When a neutral S vacancy in 2H-MoS2 (space group P63/mmc) (24-atom cell, Mo-rich) is calculated with PBE+D3(BJ), the formation energy is 1.80 eV.

As measured, bulk Rb2SnCl6 (Fm-3m) has an optical gap of 4.42 eV (powder, diffuse reflectance). When the vacancy-ordered double perovskite Rb2SnCl6 (111) surface (film thickness 5.8 Å) is calculated with PBEsol, the calculated band gap is 2.88 eV.

We ran PET-OMat-S (machine-learned potential) on Mo1 Re3 Te8 (space group Pm) (remark: doubtful: it includes the strain energy of another functional's geometry) and found that its formation energy is -0.04 eV/atom.

We ran HSE06 on Er1 La1 O3 (space group P3m1) and found that its magnetic moment is 0.60 μB/atom.

When 1T-TiTe2 (space group P-3m1) ((0001) biaxial strain, ε∥ = -1.6%) is calculated with rev-vdW-DF2, the density of states within about 0.4 eV of the Fermi level is 0.541 states/eV per atom.

We ran MEAM (force field) on the (11-20) surface of CoPd (space group P-6m2) (9.3 Å film) and found that its surface energy is 2.05 J/m2.

We ran PBEsol on the Al1 Ta1 (110) surface (space group P4/mmm) (film thickness 7.9 Å) and found that its mean distance to the nearest neighbour is 2.774 Å, its distance between the film's outermost nuclei is 6.017 Å and its shortest distance between two atoms is 2.739 Å.

We ran PBEsol on the Fe1 Ni1 (11-20) surface (space group P-6m2) (film thickness 7.4 Å) and found that its surface energy is 2.63 J/m2.

When Ta3Ge4Si2 (space group C222) is calculated with SCAN (remark: doubtful: it includes the strain energy of another functional's geometry), the formation energy is -0.28 eV/atom.

We ran PBE on a neutral As vacancy (site 2 of 2) in In3PAs2 (space group P3m1) (24-atom cell, from the pure elements) (remark: doubtful: it includes the strain energy of another functional's geometry) and found that its formation energy is 1.91 eV.

We ran PW91 on the α-RbC2N3 (010) surface (film thickness 9.8 Å) and found that its calculated band gap is 4.47 eV.

When the L12 AuAg3 (111) surface (film thickness 4.7 Å) is calculated with PBEsol (remark: doubtful), the density of states within about 0.2 eV of the Fermi level is 0.259 states/eV per atom.

When Mo1 N2 V1 (space group P-6m2) is calculated with PET-OMAD-S (machine-learned potential), the formation energy is -0.96 eV/atom.

When Zn at the Si position (site 1 of 4) in Ir1 Si4 Ti3 (space group Pm) (1 out of 16) is calculated with PBEsol, the lattice constant a is 4.912 Å, the lattice constant b is 3.768 Å, the lattice constant c is 6.126 Å, the mean distance from the doped site to its 9 nearest neighbours is 2.574 Å and the change in volume per atom is 0.296 %.

We ran PBE on the Lu1 O8 V2 Y1 (100) surface (space group I-4m2) (film thickness 3.6 Å) and found that its surface energy is 0.60 J/m2.

We ran PBE on Hf6 N7 Zr1 (space group C2/m) and found that its density of states within about 0.4 eV of the Fermi level is 0.317 states/eV per atom.

When A15 Mo3Ga is calculated with PBE, the density of states within about 0.4 eV of the Fermi level is 0.444 states/eV per atom.

When the W (110) surface (film thickness 11.2 Å) is calculated with PBEsol, the mean distance to the nearest neighbour is 2.683 Å, the distance between the film's outermost nuclei is 8.790 Å and the shortest distance between two atoms is 2.672 Å.

When Co1 O4 Sr1 Y1 (space group I4mm) is calculated with PBEsol, the formation energy is -2.50 eV/atom.

We ran PET-OMat-S+D3(BJ) (machine-learned potential) on Al1 Cd2 Ga3 Se8 (space group C2) and found that its formation energy is -0.64 eV/atom.

We ran LDA on the Ca1 Mn1 Zn2 (100) surface (space group P4/nmm) (film thickness 4.0 Å) and found that its calculated band gap is 0.00 eV.

When orthorhombic LaTaO4 is calculated with PBE, the calculated band gap is 3.40 eV.

When CrTaN2 (space group Cm) is calculated with PBEsol (remark: not the ground state), the density of states within about 0.2 eV of the Fermi level is 0.617 states/eV per atom, the mean Fermi velocity is 3.206 10⁵ m/s, the spin polarisation near the Fermi level is 35.83 % and the largest spin moment on one atom is 1.563 μB.

We ran r2SCAN on a nanosheet of Mo1 Te4 W1 (space group Pmma) (2 layers thick) and found that its ionization potential is 4.86 eV.

We ran PET-MAD-S 1.6 (machine-learned potential) on YTh3 (space group Pm-3m) and found that its transverse speed of sound in a polycrystal is 1.509 km/s and its elastic Debye temperature is 157.6 K.

We ran PET-MAD-S 1.6 (machine-learned potential) on Au1 Pb8 Pd1 (space group C222) (remark: doubtful: the cell and its end members may not have kept one structure) and found that its energy of mixing from AuPb4 and PdPb4 in the Ccce structure is -3.181 meV/atom.

When Ga2 Se1 Te1 (space group P63mc) is calculated with LDA, the hole mass (harmonic mean over directions) is 0.127 m_e.

When the ramsdellite MnO2 (100) surface (space group Pnma) (film thickness 18.1 Å) is calculated with LDA (remark: not the ground state), the surface energy is 1.37 J/m2.

When B2NP (space group R3m) is calculated with PBE, the hole mass (harmonic mean over directions) is 0.303 m_e, the shear modulus (Hill average) is 182.5 GPa, the Young's modulus (Hill average) is 425.9 GPa, the elastic constant C11 is 424.5 GPa and the elastic constant C12 is 100.0 GPa.

When a neutral S vacancy (site 6 of 7) in Mo3 Re1 S7 Te1 (space group P3m1) (36-atom cell, chemical potentials of the pure elements) is calculated with r²SCAN+rVV10, the formation energy is 3.28 eV.

When a neutral Sr vacancy (7-fold site) in Ga1 P3 Sr3 (space group Cmce) (28-site supercell) is calculated with r2SCAN (remark: doubtful: the moment doesn't fit the electron count, so bands are partly filled on this k-mesh), the net spin moment of the cell is 1.375 μB and the largest spin moment on one atom is 0.151 μB.

We ran PBE on the Ba1 Ga1 La1 O4 (100) surface (space group I4mm) (film thickness 9.9 Å) and found that its surface energy is 0.81 J/m2.